We ran MACE-MPA-0 (machine-learned potential) on Pt2SnGeSe2 [P21] (-3% biaxial strain in the (001) plane) and found that its volume is 19.4 Å³/atom.

We ran DFT (PBEsol) on Mo4InAlC2 [P-6m2] and found that its volume is 13.7 Å³/atom.

We ran HSE06 hybrid DFT on RbMgCuTe2 [I-4m2] (+1% uniaxial strain along [110]) and found that its electron effective mass is 0.19 m_e.

When AgCu2SbTe4 [I-42m] is calculated with DFT (PBEsol), the elastic constant C33 is 68.31 GPa, the elastic constant C44 is 22.61 GPa, the Poisson's ratio (Hill average) is 0.358, the longitudinal speed of sound in a polycrystal is 3.489 km/s, the transverse speed of sound in a polycrystal is 1.641 km/s and the elastic Debye temperature is 179.7 K.

When YCo3 [R-3m] is calculated with DFT (PBEsol), the volume is 13.9 Å³/atom. When it is measured, the volume is 14.79 Å³/atom (diffraction).

When Ir2Ta [Pnma] is calculated with DFT (PBEsol) (remark: without LO-TO splitting), the highest zone-center phonon is 189 cm-1.

We ran rVV10 on Mo2Ti2S3Te5 [P3m1] (remark: without LO-TO splitting) and found that its highest zone-center phonon is 364 cm-1.

We ran MS2 on krypton (Kr) [P63/mmc] and found that its electron effective mass is 0.54 m_e. In the lab, Kr (solid, Fm-3m) shows an electron mass of 0.5 m_e (from Wannier series of methyl iodide impurity, impurity absorption spectra).

We ran r2SCAN meta-GGA on CdHg2Zn2S5 [R3m] and found that its electron effective mass is 0.11 m_e.

We ran r2SCAN meta-GGA on hexagonal LiO [P63/mmc] (started as P63/mmc) and found that its lattice constant a is 3.105 Å, its lattice constant c is 7.580 Å, its density is 2.408 g/cm³, its mean distance to the nearest neighbour is 1.786 Å and its shortest distance from Li to another atom is 1.950 Å. Experiment gives it a = 3.183, c = 7.726 Å (diffraction) and a density of 2.31 g/cm³.

We ran MACE-MPA-0 (machine-learned potential) on ZrMnPd6 [P4/mmm] and found that its shear modulus (Hill average) is 70.94 GPa, its Young's modulus (Hill average) is 184.7 GPa, its elastic constant C11 is 263.4 GPa, its elastic constant C12 is 77.40 GPa, its elastic constant C13 is 123.3 GPa and its elastic constant C33 is 224.5 GPa.

When Pd5ZnSb [P4/mmm] is calculated with DFT (PBEsol), the formation energy is -0.39 eV/atom.

When Ti4CoSe8 [C2/m] (on the lattice of Ti4CoS8) is calculated with HSE06 hybrid DFT, the density of states within about 0.4 eV of the Fermi level is 0.362 states/eV per atom.

When VAu [P4/mmm] (+3% uniaxial strain along [001]) is calculated with r2SCAN meta-GGA (remark: doubtful), the lattice constant a is 2.689 Å, the lattice constant c is 4.223 Å, the mean distance to the nearest neighbour is 2.689 Å, the shortest distance from Au to its first shell of neighbours is 2.689 Å and the mean transverse strain is -1.271 %.

We ran SevenNet-l3i5 (machine-learned potential) on MnCo6 [C2/m] and found that its volume is 10.8 Å³/atom.

When a 2D form of GeSSe (on the lattice of SnSSe) is calculated with r2SCAN meta-GGA, the mean distance to the nearest neighbour is 2.553 Å, the height between the outermost atoms is 2.742 Å and the mean distance from the Ge site to its 6 nearest neighbours is 2.565 Å.

We ran DD-r2SCANH on Sr2SnH8 [C2/m] and found that its calculated smallest direct gap is 4.479 eV and its median energy of the optical transitions is 8.414 eV.

We ran MACE-MPA-0 (machine-learned potential) on Y3As2Bi [P-3m1] (P-3m1 order with 17% unlike pairs) and found that its energy relative to the P-3m1 order with 33% unlike pairs is -0.484 meV/atom.

When HfZr3Co4Pt4In4 [P-43m] (spins up-up-down-down) is calculated with mBEEF (remark: doubtful), the energy relative to the parallel start is -3.389 meV per Co atom.

When MgTi2Ga [I-4m2] is calculated with DFT-LDA, the density of states within about 0.2 eV of the Fermi level is 1.152 states/eV per atom and the mean Fermi velocity is 2.078 10⁵ m/s.

We ran r2SCAN meta-GGA on Sn2SbTeSe3 [C2] and found that its formation energy is -0.27 eV/atom.

We ran SevenNet-l3i5+D3(BJ) (machine-learned potential) on LaFCl2 [P63/mmc] (+0.8% biaxial strain in the (0001) plane) and found that its volume is 24.2 Å³/atom.

When YScAu2Sn2 [P3m1] is calculated with DFT (PBEsol), the volume is 21.8 Å³/atom.

When hexagonal Al4SiC4 (at 3 GPa) is calculated with HSE06 hybrid DFT, the volume is 11.0 Å³/atom. In the lab, Al4SiC4 (P63mc) at ambient pressure shows a volume of 11.20 Å³/atom (298 K, diffraction).